At the PBE+U level, NiKAs₃O₉ (space group P-6c2, No. 188) shows a V/N of 15.7 Å³/atom. At the PBE level, MgCd2ZnTe4 (space group I-4) (+0.5% biaxial strain in the (001) plane) shows a V/N of 34.1 Å³/atom. According to PET-OMat-S (machine-learned potential), Be4CuZn (space group F-43m) has a V/N of 9.4 Å³/atom. According to PBEsol, Ir₂Co (space group P-3m1, No. 164) (ε_biax = +2% in the (0001) plane) has a V/N of 13.4 Å³/atom. At the PBEsol level, VInSe₄ (space group P2₁/c, No. 14) (+0.5% [010] uniaxial strain) shows a V/N of 21.1 Å³/atom. At the PBE level, MoNbTi₂Zr₄Si₈ (space group Cm, No. 8) (-0.8% [010] uniaxial strain) shows a V/N of 16.3 Å³/atom. At the LDA level, TiZrHf₂O₈ (space group P-4m2, No. 115) (ε_biax = +1.6% in the (001) plane) shows a V/N of 13.2 Å³/atom. According to MACE-MPA-0 (machine-learned potential), TiHf2NbO8 (space group Cmmm) has a V/N of 12.2 Å³/atom. At the GFN1-xTB (tight binding) level, Al2PAs (space group R3m) shows a V/N of 21.4 Å³/atom. According to PBE, NiCo₃Si₈ (space group C2/m, No. 12) (ε_biax = -0.5% in the (001) plane) has a V/N of 12.8 Å³/atom. According to PET-OMat-S (machine-learned potential), CuAl (space group P4/mmm, No. 123) (remark: doubtful: it relaxed to a cell whose proportions differ from the given one's by over 8%) has a V/N of 13.3 Å³/atom. Experimentally, CuAl (C2/m) has a volume of 14.03 Å³/atom (diffraction). At the PBEsol level, Cr₇WN₈ (space group P3m1, No. 156) shows a V/N of 8.2 Å³/atom. According to SCC-DFTB (tight binding), open-framework silicon (Si24) has a V/N of 22.0 Å³/atom. When Si (Fd-3m) is measured, the volume is 20.02 Å³/atom (diffraction). At the LDA level, MoO3-II (space group P21/m) shows a V/N of 11.9 Å³/atom. Experiment gives MoO3 (Pnma) a volume of 12.68 Å³/atom (293 K, diffraction). According to PBEsol, K₂BaS₂ (space group P-3m1, No. 164) has a V/N of 31.7 Å³/atom. At the GFN1-xTB (tight binding) level, AlGa₃As₄ (space group P3m1, No. 156) (under an applied pressure of 4 GPa) shows a V/N of 22.1 Å³/atom. At the PET-OMat-S+D3(BJ) (machine-learned potential) level, Sb4STe5 (space group Pm) (+1.5% uniaxial strain along [001]) shows a V/N of 30.7 Å³/atom. At the PBEsol level, iron monoboride (space group Pnma, No. 62) (ε_biax = -1% in the (010) plane) shows a V/N of 7.7 Å³/atom. As measured, unstrained FeB (Pnma) has a volume of 8.23 Å³/atom (300 K, diffraction). At the PBEsol level, Ca6PAsCl6 (space group P4/mmm) shows a V/N of 26.2 Å³/atom. At the LDA level, boron nitride (space group P6₃/mmc, No. 194) shows a V/N of 8.7 Å³/atom. Experiment gives BN (P63/mmc) a volume of 9.04 Å³/atom (diffraction). At the PBE level, HfTiRu2O8 (space group P2/m) (-1.2% uniaxial strain along [100]) shows a V/N of 11.3 Å³/atom. At the MACE-MPA-0 (machine-learned potential) level, Y3TiO6 (space group P-62m) (+2.25% biaxial strain in the (0001) plane) shows a V/N of 18.1 Å³/atom. At the r2SCAN level, WMoO4 (space group Cmmm) (-0.75% uniaxial strain along [010]) shows a V/N of 10.9 Å³/atom. At the PET-MAD-S 1.6 (machine-learned potential) level, Zn₄MgO₅ (space group Imm2, No. 44) (-1.2% [010] uniaxial strain) shows a V/N of 11.8 Å³/atom. According to PBE+D3(BJ), 3R-molybdenum diselenide (ε_biax = -0.75% in the (0001) plane) has a V/N of 19.5 Å³/atom. According to r2SCAN, BaSi6N8 (space group Imm2) has a V/N of 12.0 Å³/atom. According to PET-MAD-S 1.6 (machine-learned potential), antiperovskite InLa₃N (space group Pm-3m, No. 221) (ε_biax = +2.4% in the (001) plane) has a V/N of 27.5 Å³/atom. Experimentally, unstrained InLa3N (Pm-3m) has a volume of 26.96 Å³/atom (diffraction). According to PBE+D3, magnesium germanium nitride (space group P3m1, No. 156) (-0.8% [0001] uniaxial strain) has a V/N of 12.0 Å³/atom. At the PET-MAD-S 1.6 (machine-learned potential) level, wurtzite magnesium telluride shows a V/N of 33.8 Å³/atom. In experiments on it, the volume is 33.00 Å³/atom (diffraction). At the PBEsol level, ZrGe₂SiO₈ (space group Cmmm, No. 65) (ε_biax = -1.6% in the (001) plane) shows a V/N of 9.6 Å³/atom. At the rev-vdW-DF2 level, ReWS₄ (space group P-3m1, No. 164) shows a V/N of 17.8 Å³/atom. At the PBE level, Au₂LiSb₂ (space group I4/mmm, No. 139) (under an applied pressure of 1 GPa) shows a V/N of 25.1 Å³/atom.